Simulation summary

When Cr1 Cs1 O6 Te1 in P312, #149 is calculated with r²SCAN, the electron mass (in the ab plane) is 27 m_e and the electron mass (along c) is 34 m_e.
When Al2 Fe15 Zr2 in R-3m, #166 is calculated with r²SCAN, the states at the Fermi level per eV per atom of its element (Zr 4d) is 0.53, the states at the Fermi level per eV per atom of its element (Fe 3d) is 0.59 and the states at the Fermi level per eV per atom of its element (Al 3p) is 0.30.
We ran r²SCAN+rVV10 on C22H24N4O4Zn in P-1 and found that its mean Bader charge (N) is -1.07 e, its mean Bader charge (H) is 0.06 e, its mean Bader charge (Zn) is 1.40 e, its mean Bader charge (C) is 0.29 e and its mean Bader charge (O) is -1.24 e.
We ran r²SCAN on Al8 La1 in I4/mmm, #139 and found that its field gradient Vzz (La) is -5.39 ×10²¹ V/m², its field gradient's asymmetry (La) is 0.00, its quadrupole coupling size (La) is 26.9 MHz and its highest NQR line (La) is 5.76 MHz.
We ran r²SCAN on Ag2 Ca8 Pt1 in C2/m, #12 and found that its energy of formation is -0.30 eV per atom.
When Sn2 Tb1 Zn1 in P4/nmm, #129 is calculated with r²SCAN, the plasma frequency is 5.15 eV, the rms Fermi velocity is 7.99 ×10⁵ m/s, the resistivity times mean free path is 15.8 ×10⁻¹⁶ Ω m², the lowest plasma frequency is 3.85 eV, the highest plasma frequency is 5.69 eV and the resistivity times mean free path along best axis is 13.4 ×10⁻¹⁶ Ω m².
We ran r²SCAN on Co1 Mg1 Rh1 Zr1 in P4mm, #99 and found that its colour CIELAB (L*) is 75, its colour CIELAB (a*) is 1, its colour CIELAB (b*) is 1 and its colour CIELAB (C*) is 2.
We ran r²SCAN on Au4 Mg5 Zn1 in P4/mmm, #123 and found that its width of hyperbolic range is 0.00 eV and its mean interband ε2 from 800 to 2500 nm is 41.
When Ca1 Cu4 Ge2 Sr1 in P-6m2, #187 is calculated with r²SCAN, the width of hyperbolic range is 0.09 eV and the mean interband ε2 from 800 to 2500 nm is 16.
When H2 K1 O4 P1 in P-1, #2 is calculated with r²SCAN, the elastic constant (C45) is -0.8 GPa, the elastic constant (C46) is -1.2 GPa and the elastic constant (C56) is -0.1 GPa.
We ran r²SCAN on Ir1 O9 Sc2 Sr3 in P-3m1, #164 and found that its distance to the next valence band of its spin is 0.09 eV.
When Y2AgSb4 in P-4m2 is calculated with r²SCAN+rVV10, the volume is 26.3 Å³ per atom.
When Bi2 Sb1 Te3 in P-3m1, #164 is calculated with r²SCAN+rVV10, the interband ε2 (0.5 eV) is 15, the interband ε2 (0.75 eV) is 13, the interband ε2 (1 eV) is 15, the interband ε2 (1.25 eV) is 21, the interband ε2 (1.5 eV) is 32 and the interband ε2 (2 eV) is 59.
We ran r²SCAN+rVV10 on Al1 Cs2 Na1 Sb2 in Ibam, #72 and found that its band centre from the valence band top (filled shells, Sb 5p) is -1.30 eV.
When La2Au3Zn4Ge in P-4m2 is calculated with r²SCAN, the mean Bader basin volume (La) is 22.6 Å³, the mean Bader basin volume (Au) is 26.0 Å³, the mean Bader basin volume (Zn) is 15.0 Å³ and the mean Bader basin volume (Ge) is 21.4 Å³.
When In3 Mg1 Y5 in P6_3/mcm, #193 is calculated with r²SCAN, the volume is 27.6 Å³ per atom.
When YAu in Pnma is calculated with r²SCAN, the nearest neighbours (Y–Au) is 2.99 Å.
When Zr3Ni2 in Immm is calculated with r²SCAN, the states at the Fermi level is 0.86 per eV per atom.
We ran HSE on O2 Si1 in C2/m, #12 and found that its computed least direct gap is 7.30 eV and its computed band gap with spin-orbit coupling is 7.30 eV. As measured, O2 Si1 (P42/mnm) has an optical gap of 8.75 eV (single crystal, 290 K, optical absorption threshold). As measured, O2 Si1 (amorphous, fused silica) has a band gap of 9.0 eV (298 K).
We ran r²SCAN on orthorhombic perovskite SrTcO3 in Pnma, #62 and found that its mean spins with what they induce (Tc) is 2.56 μB.
We ran r²SCAN on Ca5Ge2Si in I4/mcm and found that its electrons per atom (filled shells, Ge 4s) is 1.6, its band centre from the Fermi level (filled shells, Ge 4s) is -7.74 eV, its electrons per atom (filled shells, Ge 4p) is 4.1, its band centre from the Fermi level (filled shells, Ge 4p) is -1.45 eV, its electrons per atom (filled shells, Si 3p) is 4.3 and its band centre from the Fermi level (filled shells, Si 3p) is -1.13 eV.
When Rb2HAsO4·2H2O in P2_1/c, #14 is calculated with r²SCAN, the field gradient Vzz (As) is 9.15 ×10²¹ V/m², the field gradient's asymmetry (As) is 0.10, the quadrupole coupling size (As) is 68.8 MHz and the highest NQR line (As) is 34.4 MHz.
We ran r²SCAN+rVV10 on Cl6 K2 Na1 Rh1 in P-3m1, #164 and found that its electron density of states mass is 4.2 m_e, its effective density of conduction states at 300 K is 2.2e+20 per cm³, its distance to the next conduction band is 0.36 eV, its hole mass is 5.2 m_e, its hole density of states mass is 8.6 m_e and its effective density of valence states at 300 K is 6.3e+20 per cm³.
When CsTl3Se2 in C2/m is calculated with r²SCAN+rVV10, the mean Bader charge (Cs) is 0.77 e, the mean Bader charge (Tl) is 0.39 e and the mean Bader charge (Se) is -0.96 e.